First-principles data

Ca2V2O7 (calcium pyrovanadate) (C2/m, no. 12) / GW (G0W0 from r²SCAN) / theoretical band gap 5.57 eV [observed: Ca2V2O7 (P-1): band gap 2.67 eV (powder, UV-visible absorption edge)]
Ca1 S4 Y2 (Cmcm, no. 63) / DFT-HSE06 / theoretical band gap 2.23 eV
PbCd2Ni6Te3O18 (P63/m) / DFT-HSE06 / theoretical band gap 3.52 eV
Pu1 Te6 Th2 Tl3 (C2/m, no. 12) / DFT-HSE06 / theoretical band gap 0.00 eV